We ran PBE+D3(BJ)+SOC on Sr3In [Fm-3m] (remark: doubtful: it includes the strain energy of another functional's geometry) and found that its formation energy per atom is -0.16 eV per atom.

When Sc-site Ti (Ti(Sc)) (site 1 of 3) in yttrium scandium nitride YSc2N3 [C2/m] (1 in 8) is calculated with DFT (PBE), the energy of substitution is 0.43 eV.

We ran HSE06@PBE on an isolated sheet of CaH4CdO4 and found that its computed maximum gap around the Fermi energy is 4.423 eV and its computed occupied-unoccupied gap is 4.423 eV.

Experiment gives HgS (F-43m) a volume of 25.05 Å³/atom (diffraction). We ran PET-OMat-S+D3(BJ) (machine-learned potential) on metacinnabar (HgS) and found that its V/N is 25.9 Å³ per atom.